Computed values

Compound  Symmetry  System  experimental value  Method  Remark  Result
Rb2SrBr4  Pbam  (011)-oriented surface  -  r²SCAN+rVV10  -  surface energy per unit area 0.32 J/m^2
Ho2CoAl8  P4/mmm  -  -  DFT-r2SCAN  4f moments left out  magnetization M 0.00 μB/atom
GeSb2Te4  R3m  -  -  r²SCAN+D4  -  magnetization M 0.00 μB/atom
NiPdSi  P-62m  -  -  DFT-r2SCAN  -  V/N 12.4 Å^3/atom
Ag2AlBSe4  I-4  -  -  DFT-HSE06  -  theoretical band gap 2.42 eV
Sc3Cu2Ga  P-3m1  (0001) surface  -  r²SCAN+rVV10  -  electron work function 3.19 eV
LuBiO4  P4/nbm  interstitial F  -  the study of a defect (r²SCAN, against HSE06's band edges)  -  defect formation energy at mid-gap under the most favorable growth conditions 1.40 eV; interstitial formation energy at mid-gap (elemental reference) -1.49 eV
calcio-olivine (Ca2SiO4)  -  interstitial P  -  DFT-r2SCAN  with the framework broken  E_bind (single P interstitial) -3.87 eV
ZrAuZn2  Cmcm  (110)-oriented surface  -  DFT-r2SCAN  -  electron work function 4.50 eV
B35 CoSn  -  (0001)-oriented surface  -  DFT-r2SCAN  -  r2SCAN E_ads(NH3, molecular) -0.58 eV
Rb3Cu8Se6  C2/m  -  -  r²SCAN+rVV10  -  bulk elastic modulus 44 GPa
La3Zn2Ga9  Immm  -  -  DFT-r2SCAN  -  shear modulus G 45 GPa; modulus of elasticity 112 GPa
In2Ta3Se6  P-6m2  -  -  r²SCAN+rVV10  -  sliding barrier ΔE_slide 1.60 meV/Å^2; energy barrier for interlayer sliding at the more resistant gap if two exist 1.60 meV/Å^2
TlAgTe  Pnma  (001)-oriented surface  -  r²SCAN+rVV10  perhaps lowered by a distortion  surface energy per unit area 0.46 J/m^2
Ba3BiO  Pm-3m  -  -  DFT-r2SCAN  -  density 6.54 g/cm³; energy relative to the most stable decomposition products 52 meV atom⁻¹; cohesion energy 3.95 eV atom⁻¹; electronic density of states at the Fermi level N(E_F) 0.55 per eV per atom
WC-type NbN  -  phosphorus dissolved at low concentration  -  DFT-r2SCAN  -  solution energy of P on the N site 0.80 eV; E_sol(P_N) at the solubility limit 2.52 eV; P_N defect relaxation volume ΔV_rel 10.5 Å^3
BaGa2As2  P2_1/c  (121)-oriented surface  -  DFT-r2SCAN  -  ionization potential 3.87 eV
Ta3GeC  Cmcm  (130)-oriented surface  -  DFT-r2SCAN  -  r2SCAN E_ads(NH3, molecular) -1.16 eV
InO(OH)  Pmn2_1  -  optical gap = 3.7 eV (at an unstated temperature, by diffuse reflectance, on a powder)  DFT-HSE06  -  theoretical band gap 3.56 eV
NbMoBe4  P-3m1  -  -  DFT-r2SCAN  -  theoretical band gap 0.00 eV
Tl2HfF6  P-3m1  -  -  DFT-r2SCAN  -  density 7.51 g/cm³; energy relative to the most stable decomposition products 10 meV atom⁻¹; cohesion energy 4.92 eV atom⁻¹
Sc2RuCu  P4/mmm  -  -  r²SCAN+rVV10  -  V/N 16.5 Å^3/atom
HgIn4Te3  P-43m  -  -  r²SCAN+rVV10  -  shear modulus G 6 GPa; modulus of elasticity 18 GPa
monoclinic RbTaO3  C2/m  -  -  DFT-HSE06  -  theoretical smallest direct gap 5.26 eV